Simulation summary

M'-yttrium tantalate, point defect Rh$_\text{Ta}$, 1 out of 4
functional: B3LYP
remark: doubtful
calculated widest band gap in the vicinity of the Fermi level: 1.960 eV
measured: YTaO4 (P2/c): optical gap 5.1 eV (at an unstated temperature, from absorption and luminescence, on a powder)

delta-Sb2Te, Lu substituting for Sb (site 1 of 3), 1 in 24
functional: HSE06+D3(BJ)
substitutional energy: -1.47 eV

Ga6AlInSe4S4 (Cm)
functional: PBEsol+D3
calculated electronic band gap: 1.12 eV

triclinic Cd$_3$Hg$_2$STe$_4$ (P1), (010) surface plane, 6.7 Å slab
functional: hybrid DFT (HSE06)
VBM depth below vacuum: 5.68 eV

triclinic AgBr$_2$GaI$_2$ (P1), neutral point defect He$_\text{i}$, 30-atom supercell, elemental reference states
functional: LAK
remark: doubtful: it includes the strain energy of another functional's geometry
formation energy E$_f$: 0.17 eV

Cu2Sb-type manganese aluminum germanide (P4/nmm), point defect Sb$_\text{Al}$, 1 out of 8
functional: BEEF-vdW
remark: doubtful: it includes the strain energy of another functional's geometry
substitutional energy: 1.81 eV

trigonal CdCl$_6$IrRb (P312)
functional: MACE-MPA-0+D3(BJ) (machine-learned potential)
remark: without LO-TO splitting
highest phonon wavenumber at q = 0 (without LO–TO splitting): 320 cm⁻¹

monoclinic Cd$_3$Pb$_4$SeTe$_6$ (C2/m)
functional: hybrid DFT (HSE06)
calculated widest band gap in the vicinity of the Fermi level: 0.552 eV
calculated energy separation between the highest filled and lowest empty states: 0.552 eV

Sc6Sn2Si (P-62m), (10-10) surface, 13.3 Å film
functional: DFT (LDA)
WF: 3.77 eV

CdZn3S3Te (P3m1), neutral Zn vacancy (site 4 of 6), 48-atom cell, from the pure elements
functional: DFT (PBEsol)
formation energy E$_f$: 2.95 eV

Sr3Ga4 (Immm), (100) surface, 10.7 Å film
functional: DFT (PBEsol)
calculated electronic band gap: 0.00 eV

monoclinic Fr$_4$Mg$_2$S$_3$Se (Cm)
functional: DFT (r2SCAN)
reciprocal of the direction-averaged inverse hole effective mass: 1.529 m_e
mixing energy relative to Fr$_2$MgS$_2$ and Fr$_2$MgSe$_2$ in the Ibam structure: 1.148 meV/atom